{"formula": "BaGeF6", "sg": "R-3m", "xc": "r2SCAN+rVV10", "magnetization M [μ_B/atom]": 0.0}
{"formula": "W5Ir2B14", "sg": "P21/m", "xc": "DFT (r2SCAN)", "magnetization M [μ_B/atom]": 0.0}
{"formula": "Ca2AgI5", "sg": "C2/m", "xc": "DFT (r2SCAN)", "magnetization M [μ_B/atom]": 0.0}
{"formula": "Pb2ScNbO6", "sg": "Pa-3", "xc": "DFT (r2SCAN)", "magnetization M [μ_B/atom]": 0.0}
{"formula": "Cu3AlGeS5", "sg": "P1", "xc": "DFT (r2SCAN)", "magnetization M [μ_B/atom]": 0.0}
{"formula": "Na2PdTeS", "sg": "Cm", "xc": "rev-vdW-DF2", "magnetization M [μ_B/atom]": 0.0}
{"formula": "FePd3", "sg": "P63/mmc", "xc": "DFT (r2SCAN)", "magnetization M [μ_B/atom]": 1.1, "expt.": "FePd3 (Pm-3m): saturation moment per atom = 1.09 μB (experimental moment per formula unit)"}
{"formula": "BeB2CN4", "sg": "Pmn21", "xc": "DFT (r2SCAN)", "magnetization M [μ_B/atom]": 0.0}
{"formula": "delafossite CuCrO2", "xc": "r2SCAN+U", "magnetization M [μ_B/atom]": 0.0}
{"formula": "Cu3Ge", "sg": "P63/mmc", "xc": "DFT (r2SCAN)", "magnetization M [μ_B/atom]": 0.0}
{"formula": "ZnBeTe2", "sg": "R3m", "xc": "r2SCAN+rVV10", "magnetization M [μ_B/atom]": 0.0}
{"formula": "BiIn3Te4", "sg": "I4/mmm", "xc": "r2SCAN+rVV10", "magnetization M [μ_B/atom]": 0.0}
{"formula": "Hg2MoO4", "sg": "Pc", "xc": "hybrid DFT (HSE06)", "magnetization M [μ_B/atom]": 0.0}
{"formula": "BaLaThCu3Sb4", "sg": "I212121", "xc": "r2SCAN+rVV10", "magnetization M [μ_B/atom]": 0.0}
{"formula": "ordered CuGa0.5Al0.5O2", "sg": "C2/m", "xc": "DFT (r2SCAN)", "magnetization M [μ_B/atom]": 0.0}
{"formula": "rhombohedral NiF3", "sg": "R-3c", "xc": "DFT (r2SCAN)", "magnetization M [μ_B/atom]": 0.2}
{"formula": "L21 Ru2VGa", "xc": "DFT (r2SCAN)", "magnetization M [μ_B/atom]": 0.0}
{"formula": "MgAuGa", "sg": "P-62m", "xc": "r2SCAN+rVV10", "magnetization M [μ_B/atom]": 0.0}
{"formula": "AlSi4C4N", "sg": "R3m", "xc": "r2SCAN+rVV10", "magnetization M [μ_B/atom]": 0.0}
{"formula": "FeInO3", "sg": "Pnma", "xc": "r2SCAN+U", "magnetization M [μ_B/atom]": 0.0}
{"formula": "Bi6TeO12", "sg": "R-3", "xc": "DFT (r2SCAN)", "magnetization M [μ_B/atom]": 0.0}
{"formula": "Ca2ScTaO6", "sg": "P-1", "xc": "DFT (r2SCAN)", "magnetization M [μ_B/atom]": 0.0}
{"formula": "CaTm5MgS8", "sg": "P42/mmc", "xc": "DFT (r2SCAN)", "remark": "4f moments left out", "magnetization M [μ_B/atom]": 0.0}
{"formula": "MgZn3Se4", "sg": "P-43m", "xc": "DFT (r2SCAN)", "magnetization M [μ_B/atom]": 0.0}
{"formula": "β-Hf2O(PO4)2", "xc": "DFT (r2SCAN)", "magnetization M [μ_B/atom]": 0.0}
{"formula": "Ag2MgGeTe4", "sg": "Pc", "xc": "hybrid DFT (HSE06)", "magnetization M [μ_B/atom]": 0.0}
{"formula": "YZr3MoTc7", "sg": "P3m1", "xc": "DFT (r2SCAN)", "magnetization M [μ_B/atom]": 0.0}
{"formula": "Ca3LaIn4", "sg": "R-3m", "xc": "DFT (r2SCAN)", "magnetization M [μ_B/atom]": 0.0}
{"formula": "Ge4CO6", "sg": "F-43m", "xc": "DFT (r2SCAN)", "magnetization M [μ_B/atom]": 0.0}
{"formula": "LiFeP", "sg": "P4/nmm", "xc": "DFT-PBEsol", "magnetization M [μ_B/atom]": 0.0}
{"formula": "VCrAl2", "sg": "Fm-3m", "xc": "DFT (r2SCAN)", "magnetization M [μ_B/atom]": 0.1}
{"formula": "LuV(BO3)2", "sg": "R-3", "xc": "r2SCAN+U", "remark": "the magnetic order is undecided", "magnetization M [μ_B/atom]": 0.2}